Simulation summary

Calculations on MnCo₆P₄ (space group P6̄m2, No. 187) with DFT-LDA yield a density of states within about 0.4 eV of the Fermi energy of 0.647 states/eV per atom, a degree of spin polarisation around E_F of -29.42 % and a maximum atom-resolved spin moment of 3.277 μB. Calculations on a neutral Al interstitial in HfZr3Al2C2 (space group P3m1) (32-atom cell) with LAK yield a density of states within about 0.4 eV of the Fermi energy of 0.290 states/eV per atom. Calculations on a substitutional tin impurity at the antimony site in Ba₂Au₄Ga₃Sb (space group P4̄m2, No. 115) (1 in every 4 substituted) with GGA-PBEsol yield a density of states within about 0.4 eV of the Fermi energy of 0.493 states/eV per atom. With GGA-PBEsol, we obtain for a neutral manganese monovacancy (site 2 of 2) in RuMn₃S₆ (space group R3̄, No. 148) (30-atom supercell) (remark: not the ground state) a density of states within about 0.4 eV of the Fermi energy of 0.546 states/eV per atom, a degree of spin polarisation around E_F of -11.65 %, a net spin magnetic moment per cell of 19.51 μB and a maximum atom-resolved spin moment of 2.519 μB. With optPBE-vdW, we obtain for La6Ag5Al (space group Cmmm) a density of states within about 0.4 eV of the Fermi energy of 1.069 states/eV per atom. With GGA-PBEsol, we obtain for a neutral palladium monovacancy (site 1 of 3) in Sc₆Pd₅In (space group C2/m, No. 12) (24-atom supercell) a density of states within about 0.4 eV of the Fermi energy of 0.758 states/eV per atom. With OFR2, we obtain for a substitutional lead impurity at the iridium site in A15 Mo₃Ir (x_Pb = 6.25%) a density of states within about 0.4 eV of the Fermi energy of 1.095 states/eV per atom. With rVV10, we obtain for Ti₂MnS₆ (space group C2/m, No. 12) a density of states within about 0.4 eV of the Fermi energy of 0.275 states/eV per atom, a degree of spin polarisation around E_F of -19.87 % and a maximum atom-resolved spin moment of 2.728 μB. With HSE03, we obtain for L10 CoPt (remark: doubtful: it relaxed to a cell whose proportions differ from the given one's by over 8%) a density of states within about 0.4 eV of the Fermi energy of 0.350 states/eV per atom, a degree of spin polarisation around E_F of -40.24 % and a maximum atom-resolved spin moment of 2.464 μB. Experiment gives it an ordered moment of 1.7 μB (for Co, on a powder). Calculations on Ge substituting for Al in AgAl (space group Fd-3m) (1 in 16) with HSE yield a density of states within about 0.4 eV of the Fermi energy of 0.303 states/eV per atom. With SCAN+rVV10, we obtain for neutral interstitial phosphorus in LaRh₂P₂ (space group P3₂21, No. 154) (30-atom supercell) a density of states within about 0.4 eV of the Fermi energy of 0.438 states/eV per atom. With GGA-PBEsol, we obtain for Co₅Sb₄ (space group I4/m, No. 87) a density of states within about 0.4 eV of the Fermi energy of 1.028 states/eV per atom, a degree of spin polarisation around E_F of -26.05 % and a maximum atom-resolved spin moment of 0.983 μB. With DFT-LDA, we obtain for a substitutional fluorine impurity at the carbon site (site 2 of 2) in Ti₄C₃S (space group P6₃/mmc, No. 194) (x_F = 16.7%) a density of states within about 0.4 eV of the Fermi energy of 0.429 states/eV per atom. Calculations on a neutral Al-on-Co antisite in Co2AgAl3 (space group P4/mmm) (24-atom cell) with r²SCAN yield a density of states within about 0.4 eV of the Fermi energy of 0.283 states/eV per atom, a degree of spin polarisation around E_F of 10.25 %, a net spin magnetic moment per cell of 4.063 μB and a maximum atom-resolved spin moment of 0.826 μB. With TASK, we obtain for a neutral Se-on-Ta antisite (site 3 of 3) in Ta3MoS7Se (space group R3m) (36-atom cell) a density of states within about 0.4 eV of the Fermi energy of 0.322 states/eV per atom. With DFT-LDA, we obtain for a substitutional tantalum impurity at the titanium site in Ti₄Ir₇Si₆ (space group Im3̄m, No. 229) (1 in every 8 substituted) a density of states within about 0.4 eV of the Fermi energy of 0.774 states/eV per atom. With r²SCAN, we obtain for a substitutional lead impurity at the gallium site (next to 3 Cu and 3 Ni) in Zr₂Ni₃CuGa₂ (space group P3m1, No. 156) (1 in every 8 substituted) a density of states within about 0.4 eV of the Fermi energy of 0.521 states/eV per atom. Calculations on P substituting for S (site 1 of 8) in TaW2MoS8 (space group Cm) (1 in 32) with rVV10 (remark: doubtful: it relaxed to a cell whose proportions differ from the given one's by over 8%) yield a density of states within about 0.4 eV of the Fermi energy of 0.354 states/eV per atom. With MN15-L, we obtain for P substituting for Se (site 4 of 4) in TiMoSe2Te2 (space group P3m1) (1 in 12) a density of states within about 0.4 eV of the Fermi energy of 0.448 states/eV per atom. With HSE12, we obtain for a substitutional antimony impurity at the tin site (5-fold site) in Sr₂Rh₄ZnSn₃ (space group C222, No. 21) (1 in every 9 substituted) a density of states within about 0.4 eV of the Fermi energy of 0.343 states/eV per atom. Calculations on a neutral aluminum monovacancy (next to 11 Al and 1 In) in InAl₈ (space group I4/mmm, No. 139) (27-atom supercell) with r²SCAN (remark: doubtful) yield a density of states within about 0.4 eV of the Fermi energy of 0.356 states/eV per atom. With N12, we obtain for Ca₃Cu₇MgZn (space group R3m, No. 160) a density of states within about 0.4 eV of the Fermi energy of 0.484 states/eV per atom and an E_mix (ref. Ca₃Cu₇Zn₂ and Ca₃Cu₇Mg₂, both R3̄m) of -1.561 meV atom⁻¹. Calculations on a neutral copper monovacancy (site 4 of 4) in AgCu₈In₃ (space group P3m1, No. 156) (36-atom supercell) with GGA-PBEsol yield a density of states within about 0.4 eV of the Fermi energy of 0.334 states/eV per atom. Calculations on Pb substituting for Ga in BaZn3Ga4 (space group P4/mmm) (1 in 16) with r²SCAN yield a density of states within about 0.4 eV of the Fermi energy of 0.336 states/eV per atom. Calculations on neutral interstitial germanium in Sn₄Ge₅Si₇ (space group Cm, No. 8) (32-atom supercell) with vdW-DF3-opt1 yield a density of states within about 0.4 eV of the Fermi energy of 0.239 states/eV per atom. With MVS, we obtain for a substitutional hafnium impurity at the tungsten site in ditungsten boride (space group I4/mcm, No. 140) (1 in every 16 substituted) a density of states within about 0.4 eV of the Fermi energy of 0.440 states/eV per atom. Calculations on Co₆Pd₂FeNi (space group Amm2, No. 38) with r²SCAN yield a density of states within about 0.4 eV of the Fermi energy of 0.801 states/eV per atom, a degree of spin polarisation around E_F of -66.34 % and a maximum atom-resolved spin moment of 3.024 μB. Calculations on PtAg₂Cu₃ (space group Cm, No. 8) with r²SCAN yield a density of states within about 0.4 eV of the Fermi energy of 0.303 states/eV per atom. With HISS, we obtain for a neutral Au vacancy (site 3 of 5) in TaAu5 (space group Amm2) (36-atom cell) a density of states within about 0.4 eV of the Fermi energy of 0.393 states/eV per atom. With GGA-PBEsol, we obtain for Ca3Mg7Zn2 (space group C2/m) a density of states within about 0.4 eV of the Fermi energy of 0.604 states/eV per atom. Calculations on NiPt₂I₉ (space group P321, No. 150) with GGA-PBEsol yield a density of states within about 0.4 eV of the Fermi energy of 0.794 states/eV per atom, a degree of spin polarisation around E_F of -17.10 % and a maximum atom-resolved spin moment of 0.690 μB. With LAK, we obtain for a substitutional hafnium impurity at the iridium site in IrAl₃ (space group P6₃/mmc, No. 194) (x_Hf = 25%) a density of states within about 0.4 eV of the Fermi energy of 0.293 states/eV per atom.